orthorhombic ZnBa2P2 in Ibam, #72 was studied in r2SCAN, where its ΔE_f equals -1.11 eV atom⁻¹.

rhombohedral PbK2GeBr6 in R3, #146 (under an applied pressure of 6 GPa) was studied in DD-RSH-CAM, where its calculated smallest direct gap equals 3.921 eV.

Within PBEsol, tetragonal ScCeSi in I4/mmm, #139 (biaxially strained by -3% in the (001) plane) is found to have a lowest Γ-point phonon frequency excluding acoustic modes (imaginary reported as negative) of 60.25 cm-1.

MnP-type zirconium monotelluride in Pnma, #62 was studied in HSE06, where its volume per atom equals 24.2 Å³ per atom. In the lab, ZrTe (Pnma) shows a volume of 24.20 Å³/atom (293 K, diffraction).